r²SCAN gives intermetallic La₂Rh₃Sn₅ in Ibam a largest on-site spin moment (sphere-integrated) of 0.24 Bohr magnetons. Experimentally, MnWO4 (wolframite, monoclinic P2/c) has an ordered moment of 4.5 μB (for Mn, 9 K, neutron diffraction). r2SCAN+U gives MnWO₄ (manganese tungsten oxide) in P2₁/c a largest on-site spin moment (sphere-integrated) of 4.15 Bohr magnetons and a ΔE (lowest non-altermagnetic order minus lowest altermagnetic order) of -5.6 meV per magnetic atom. r2SCAN+U+rVV10 gives CsMnInBr₄ (cesium manganese indium bromide) in P2₁/m a largest on-site spin moment (sphere-integrated) of 4.38 Bohr magnetons. r2SCAN+U predicts that KFe(SO₄)₂ in C2/m has a largest on-site spin moment (sphere-integrated) of 4.04 Bohr magnetons.